First-principles data

MACE-MPA-0 (machine-learned potential) run on ZnCd3O4 (space group C2/m) finished: volume per atom = 13 Å3/atom
MACE-MPA-0 (machine-learned potential) run on W (tungsten), hafnium substitutional, 1 in 32 finished: substitution energy = -0.1 eV
DFT-PBEsol run on TiP-type zirconium monoarsenide(11-20) slab, 3.8 Å film finished: surface formation energy = 1.3 J/m2
SevenNet-0 (machine-learned potential) run on NiPt3Si4(010) slab (space group P2_1/m), 7.1 Å film finished: surface formation energy = 0.9 J/m2
DFT-PBEsol run on Sn3TiS4Se4 (space group R3m) finished: formation energy = -0.6 eV per atom
optB88-vdW run on HfZr2TiN2 (space group Amm2) finished: DOS near E_F (about ±0.2 eV) = 0.513 states/eV per atom
r2SCAN+rVV10 run on PtTe (space group R-3m) finished: lattice parameter a = 3.966 Å, lattice constant c = 20.32 Å, crystal density = 11.62 g/cm^3, mean nearest-neighbor separation = 2.602 Å, avg. interlayer spacing = 6.773 Å; vs experimental value: a = 3.953, c = 19.794 Å (single crystal, 200 K, single-crystal X-ray diffraction)
DFT-PBE run on TiZrHf2O8 (space group P-42m), neutral titanium-on-hafnium antisite, 24-atom cell finished: average outward relaxation of the first-neighbor shell around the defect = -0.008 Å, largest displacement of a host atom = 0.186 Å
DFT-PBE run on rutile vanadium dioxide(100) slab (space group P4_2/mnm), 9.1 Å film finished: magnetic moment = 0.3 μB/atom
DFT-PBEsol run on MoWN2(100) slab (space group Imm2), 4.3 Å film finished: vacuum work function = 4.3 eV
DFT (LDA) run on Al2PSb (space group P3m1), neutral native aluminum interstitial, 36-atom cell, from the pure elements (remark: doubtful: it includes the strain energy of another functional's geometry) finished: energy of formation = 1.8 eV
MACE-MPA-0 (machine-learned potential) run on MoTiSi (space group Ima2), aluminum substituting for silicon, 1 in 8 finished: substitution energy = 1.2 eV